Computed values

## rhombohedral NaBiZr2O6 (R3)
r2SCAN results
remark: without LO-TO splitting
maximum zone-center phonon frequency (no LO-TO splitting): 775 1/cm

## In4As2NP (Cm), at 1 GPa
PBEsol results
remark: without LO-TO splitting
maximum zone-center phonon frequency (no LO-TO splitting): 461 1/cm

## monoclinic SnV2O6 (C2/c), at the lattice parameters of SnNb2O6
r2SCAN results
remark: without LO-TO splitting
maximum zone-center phonon frequency (no LO-TO splitting): 908 1/cm

## trigonal Hg3SSeTe (P3m1)
Stillinger-Weber (force field) results
remark: without LO-TO splitting
maximum zone-center phonon frequency (no LO-TO splitting): 330 1/cm

## wurtzite-stannite MgCu2SiSe4, +2.4% strain along [010], no Poisson relaxation
r2SCAN results
remark: without LO-TO splitting
maximum zone-center phonon frequency (no LO-TO splitting): 403 1/cm

## rhombohedral Si5Ge3Sn2 (R3m)
PET-OMat-S (machine-learned potential) results
remark: without LO-TO splitting
maximum zone-center phonon frequency (no LO-TO splitting): 469 1/cm

## cubic NaTaF6 (Fm-3m)
PET-MAD-S 1.6 (machine-learned potential) results
remark: without LO-TO splitting
maximum zone-center phonon frequency (no LO-TO splitting): 694 1/cm

## tetragonal BaFCl (P4/nmm)
r2SCAN results
remark: without LO-TO splitting
maximum zone-center phonon frequency (no LO-TO splitting): 284 1/cm

## rhombohedral GeSb2Te4 (R3m)
LDA results
remark: without LO-TO splitting
maximum zone-center phonon frequency (no LO-TO splitting): 185 1/cm
measured: GeSb2Te4 (alloy, R-3m): highest zone-centre phonon 172.5 cm⁻¹ (film, Raman scattering at 633 nm)

## ScBiS2 (C2/c), -2.4% uniaxial strain along [010]
r2SCAN results
remark: without LO-TO splitting
maximum zone-center phonon frequency (no LO-TO splitting): 361 1/cm

## trigonal LaYO3 (P3m1)
r2SCAN results
remark: without LO-TO splitting
maximum zone-center phonon frequency (no LO-TO splitting): 492 1/cm

## β-PbO2 (P42/mnm), +1.5% biaxial strain in the (110) plane
SG4 results
remark: without LO-TO splitting
maximum zone-center phonon frequency (no LO-TO splitting): 591 1/cm
measured: unstrained PbO2 (P42/mnm): highest zone-centre phonon 653 cm⁻¹ (Raman)

## orthorhombic Sn2F3I (Cmcm)
PBEsol results
remark: without LO-TO splitting
maximum zone-center phonon frequency (no LO-TO splitting): 376 1/cm

## monoclinic Mg2PbSnS4 (P2/m)
PBEsol results
remark: without LO-TO splitting
maximum zone-center phonon frequency (no LO-TO splitting): 264 1/cm

## trigonal K2AgIrCl6 (P-3m1), +1% strain along [1-100], no Poisson relaxation
PBEsol results
remark: without LO-TO splitting
maximum zone-center phonon frequency (no LO-TO splitting): 322 1/cm

## orthorhombic MgFeO4 (Pnc2)
PBEsol results
remark: without LO-TO splitting
maximum zone-center phonon frequency (no LO-TO splitting): 717 1/cm

## TiVMoPt (F-43m)
MACE-MPA-0 (machine-learned potential) results
remark: without LO-TO splitting
maximum zone-center phonon frequency (no LO-TO splitting): 237 1/cm

## rhombohedral Pb4MgS5 (R-3m), under 0.5 GPa
r2SCAN results
remark: without LO-TO splitting
maximum zone-center phonon frequency (no LO-TO splitting): 287 1/cm

## TiMo3CN3 (Pm-3m)
PBEsol results
remark: without LO-TO splitting
maximum zone-center phonon frequency (no LO-TO splitting): 521 1/cm

## MgSiO3 post-perovskite
r2SCAN results
remark: without LO-TO splitting
maximum zone-center phonon frequency (no LO-TO splitting): 831 1/cm
measured: MgSiO3 (R-3): highest zone-centre phonon 802 cm⁻¹ (powder, 293 K, Raman spectroscopy)

## rhombohedral Sn3TeSe5 (R3), (0001) in-plane biaxial strain of +1.5%, no out-of-plane cell relaxation
r2SCAN+rVV10 results
remark: without LO-TO splitting
maximum zone-center phonon frequency (no LO-TO splitting): 233 1/cm

## orthorhombic Nb5Cr (Cmmm), under 20 GPa
PBEsol results
remark: without LO-TO splitting
maximum zone-center phonon frequency (no LO-TO splitting): 283 1/cm

## tetragonal CaNiZnAl2 (I4mm), at the lattice parameters of SrNiZnAl2
r2SCAN results
remark: without LO-TO splitting
maximum zone-center phonon frequency (no LO-TO splitting): 288 1/cm

## trigonal TiMo3S2Se6 (P3m1), under biaxial strain of -1.5% in the (0001) plane
rVV10 results
remark: without LO-TO splitting
maximum zone-center phonon frequency (no LO-TO splitting): 408 1/cm